With DFT (r2SCAN), we obtain for cubic SrF₂ (+0.5% biaxial strain in the (110) plane) (remark: without LO-TO splitting) a highest phonon wavenumber at q = 0 (without LO–TO splitting) of 290 cm-1. Experiment gives unstrained SrF2 (fluorite, Fm-3m) a highest zone-centre phonon of 383 cm⁻¹ (300 K).

Calculations on rutile TiO₂ (+3.6% biaxial strain in the (001) plane, other dimensions held) with DFT (PBEsol) (remark: without LO-TO splitting) yield a highest phonon wavenumber at q = 0 (without LO–TO splitting) of 713 cm-1. In experiments on unstrained TiO2 (P42/mnm), the highest zone-centre phonon is 828 cm⁻¹ (300 K, polarised Raman).

With rigid-ion Morse (force field), we obtain for rhombohedral BaTiO₃ (R3m, No. 160) (-3% biaxial strain in the (0001) plane) (remark: doubtful) a cell volume per atom of 12.2 Å³/atom. In experiments on unstrained BaTiO3 (R3m), the volume is 12.84 Å³/atom (diffraction).

Calculations on rock-salt CrN with r²SCAN+rVV10 (remark: not the ground state) yield a D(E_F) of 0.358 states/eV per atom, a mean Fermi speed of 2.513 10⁵ m/s, a spin polarization around the Fermi energy of 77.75 % and a largest local magnetic moment (spin contribution) of 2.874 μ_B. Experimentally, CrN (Fm-3m) has an ordered moment of 2.4 μB (for Cr, in the orthorhombic phase below the Néel point, by neutron diffraction).